First-principles data

| Crystal | Space group | Case | Method | Remark | Result | experiment |
|---|---|---|---|---|---|---|
| molybdenum disulphide (MoS$_{2}$) | - | 2D form, strained +1.6% along both in-plane axes | AM05 | - | lowest optical phonon at the zone centre (negative if imaginary) 282.6 cm⁻¹ | - |
| cubic YPdSb | F$\bar{4}$3m, No. 216 | lattice fixed to that of YNiSb | revTPSS | - | calculated band gap 0.2 eV | - |
| face-centered cubic nickel | - | - | r2SCAN meta-GGA | - | net magnetic moment 0.7 μB/atom | saturation moment per atom = 0.6 μB (bulk value) |
| CoSe | P63/mmc | -2.4% uniaxial strain along [0001] | GGA-PBEsol | - | mean transverse strain 0.752 % | - |
| cubic Rb$_{2}$OsBr$_{6}$ | Fm$\bar{3}$m, No. 225 | - | HSEsol | - | net magnetic moment 0.2 μB/atom | - |
| Ta3Nb3Ge2 | R32 | -1.5% uniaxial strain along [0001] | PET-OMAD-S (machine-learned potential) | - | energy relative to the unstrained cell 1.826 meV/atom; uniaxial stress, positive in tension -2.356 GPa | - |
| Sn3TeSe5 | P3m1 | - | PBE+D3(BJ) | - | volume 26 Å³/atom | - |
| Ga3N2P | P63mc | at 3 GPa | AM05 | - | density of states within about 0.4 eV of the Fermi level 0.063 states/eV per atom | - |
| rhombohedral HgSnN$_{2}$ | R3m, No. 160 | ε_[11$\bar{2}$0] = -2.4%, uniaxial | GGA-PBEsol | - | mean transverse strain 0.902 % | - |
| L12 Fe$_{3}$Ga | - | - | GGA-PBEsol | - | elastic constant C12 175.3 GPa; elastic constant C44 134.8 GPa; largest spin moment on one atom 2.303 μB; Poisson's ratio (Hill average) 0.344 | Fe3Ga (Fm-3m): ordered moment = 2.5 μB (for Fe) |
| Zn6SSe4Te | P3m1 | - | MACE-MPA-0 (machine-learned potential) | - | bulk modulus 55 GPa | - |
| cubic zirconium dioxide | - | - | SCAN | - | hole mass (harmonic mean over directions) 0.706 m_e | - |
| hexagonal Pt$_{2}$Si$_{3}$ | P6$_{3}$/mmc, No. 194 | - | GGA-PBEsol | - | density 9.972 g/cm³; mean distance to the nearest neighbour 2.456 Å; lattice constant a 3.903 Å; lattice constant c 11.97 Å; mean distance from the Si site to its first shell of neighbours 2.711 Å | Pt2Si3 (P63/mmc): a = 3.841, c = 11.924 Å (film, X-ray diffraction) |
| rhombohedral PtRhCu$_{2}$ | R3m, No. 160 | - | SevenNet-l3i5 (machine-learned potential) | without LO-TO splitting | highest zone-center phonon frequency 242 cm-1 | - |
| CuAu-ordered Ga$_{0.5}$In$_{0.5}$Sb | P$\bar{4}$m2, No. 115 | 4 GPa | revPBE+D3(BJ) | - | calculated smallest direct gap 0.169 eV | Ga0.5In0.5Sb (alloy, F-43m) at ambient pressure: band gap = 0.43 eV |
| rhombohedral Na$_{2}$Li$_{2}$OTe | R3m, No. 160 | - | MACE-MPA-0 (machine-learned potential) | - | lowest optical phonon at the zone centre (negative if imaginary) -133.1 cm⁻¹ | - |
| tetragonal CeAgSb$_{2}$ | P4/nmm, No. 129 | - | GGA-PBEsol | - | net magnetic moment 0.1 μB/atom | saturation moment per atom = 0.1 μB (tetragonal ZrCuSi2 type, single crystal, 2 K, SQUID magnetometry) |
| tetragonal magnesium chromite (MgCr$_{2}$O$_{4}$) | I4$_{1}$/amd, No. 141 | - | HSE06 hybrid DFT | - | calculated smallest direct gap 4.459 eV; largest spin moment on one atom 2.861 μB | ordered moment = 1.94 μB (for Cr, neutron diffraction); MgCr2O4 (Fd-3m): optical gap = 1.95 eV (nanostructure, diffuse reflectance) |
| face-centered cubic palladium | - | 7.5 GPa | GGA-PBEsol | - | volume 14 Å³/atom | Pd (Fm-3m) at ambient pressure: volume = 14.71 Å³/atom (diffraction) |
| HfSnS$_{4}$ | - | 2D form | GGA-PBEsol | - | electron affinity 6.3 eV | - |
| NiCu4 | C2/m | +0.5% biaxial strain in the (100) plane | r2SCAN meta-GGA | - | density of states within about 0.2 eV of the Fermi level 0.413 states/eV per atom | - |
| trigonal ordered In$_{0.75}$Ga$_{0.25}$Te | P3m1, No. 156 | biaxial ε$_{∥}$ = -3%, (0001) plane | r2SCAN+D3(BJ) | - | strain normal to the (0001) plane 2.090 % | - |
| Sr3Hf2SnO9 | P4/mmm | at 2.5 GPa | r2SCAN meta-GGA | - | lattice constant a 4.080 Å; lattice constant c 12.19 Å; density 7.223 g/cm³; mean distance to the nearest neighbour 2.200 Å; shortest distance from Sn to its first shell of neighbours 2.014 Å; longest distance from Sn to its first shell of neighbours 2.040 Å | - |
| monoclinic ordered WS$_{0.75}$Se$_{1.25}$ | Cm, No. 8 | biaxial ε$_{∥}$ = +0.75%, (100) plane | CHGNet 0.3.0+D3(BJ) (machine-learned potential) | - | volume 19 Å³/atom | - |
| h-boron nitride | - | ε_[11$\bar{2}$0] = -2%, uniaxial | r2SCAN meta-GGA | - | mean electron effective mass 0.56 m_e | - |
| monoclinic WTi$_{2}$VO$_{8}$ | C2/m, No. 12 | (010) plane strained biaxially by +1%, remaining dimensions unchanged | PET-OMat-S (machine-learned potential) | - | energy relative to the unstrained cell 2.880 meV/atom; mean in-plane stress, positive in tension 4.004 GPa | - |
| trigonal ordered Ge$_{0.625}$Si$_{0.375}$ | P3m1, No. 156 | - | GGA-PBE | - | volume 22 Å³/atom | - |
| cubic Na$_{3}$NbSe$_{4}$ | I$\bar{4}$3m, No. 217 | - | DFT-LDA | - | formation energy -1.0 eV/atom | - |
| PbSb2O6-type calcium metaantimonate | - | - | LAK | - | volume 13 Å³/atom | volume = 13.27 Å³/atom (294 K, diffraction) |
| tetragonal In$_{4}$P$_{2}$AsSb | P$\bar{4}$m2, No. 115 | 2 GPa | PBE+D4 | - | volume 28 Å³/atom | - |
| rocksalt lutetium monosulfide | Fm$\bar{3}$m, No. 225 | - | PET-OMAD-S (machine-learned potential) | - | volume 19 Å³/atom | volume = 19.21 Å³/atom (diffraction) |
| monoclinic Ru$_{4}$Ir | Cm, No. 8 | ε_[010] = +3%, uniaxial | RPBE | - | density of states within about 0.2 eV of the Fermi level 0.799 states/eV per atom | - |